cubic EuTiO3: calculated and measured properties

### Volume
| source | value | notes |
|---|---|---|
| PET-OMat-S (machine-learned potential) | 12.17 Å³/atom | calculated |
| PBE+D3 | 11.85 Å³/atom | calculated |
| DFT-HSE06 | 11.82 Å³/atom | calculated |
| DFT-r2SCAN | 11.86 Å³/atom | calculated |
| revPBE | 12.35 Å³/atom | calculated |
| RPBE | 12.44 Å³/atom | calculated |
| DFT (LDA) | 11.32 Å³/atom | calculated |
| PBE0 | 11.81 Å³/atom | calculated |
| B3LYP | 12.13 Å³/atom | calculated |
| vdW-DF2 | 12.68 Å³/atom | calculated |
| SevenNet-0 (machine-learned potential) | 12.19 Å³/atom | calculated |
| optB88-vdW | 11.98 Å³/atom | calculated |
| MACE-MPA-0 (machine-learned potential) | 12.25 Å³/atom | calculated |
| DFT-PBE | 12.1 Å³/atom | calculated |
| lab | 11.91 Å³/atom | diffraction |

### Lattice constant a
| source | value | notes |
|---|---|---|
| DFT-PBE | 3.928 Å | calculated |
| AM05 | 3.881 Å | calculated |
| DFT (LDA) | 3.839 Å | calculated |
| DFT-r2SCAN | 3.899 Å | calculated |
| DFT-PBEsol | 3.879 Å | calculated |
| B3LYP | 3.929 Å | calculated |
| DFT-HSE06 | 3.895 Å | calculated |
| rVV10 | 3.936 Å | calculated |
| PBE0 | 3.895 Å | calculated |
| revPBE | 3.953 Å | calculated |
| revPBE+D3 | 3.9 Å | calculated |
| vdW-DF-cx | 3.886 Å | calculated |
| HSE06+D3 | 3.86 Å | calculated |
| optB86b-vdW | 3.899 Å | calculated |
| lab | 3.905 Å | cubic perovskite |

### Bulk modulus
| source | value | notes |
|---|---|---|
| optB88-vdW | 186 GPa | calculated |
| HSEsol | 209 GPa | calculated |
| rVV10 | 179 GPa | calculated |
| DFT (LDA) | 211 GPa | calculated |
| DFT-HSE06 | 196 GPa | calculated |
| vdW-DF2 | 165 GPa | calculated |
| DFT-PBEsol | 194 GPa | calculated |
| HSE06+D3 | 208 GPa | calculated |
| revPBE | 166 GPa | calculated |
| DFT-PBE | 177 GPa | calculated |
| PBE0 | 197 GPa | calculated |
| PBE+D3 | 185 GPa | calculated |
| vdW-DF-cx | 190 GPa | calculated |
| DFT-r2SCAN | 196 GPa | calculated |
| lab | 180.9 GPa | cubic perovskite, powder, 300 K, high-pressure x-ray diffraction |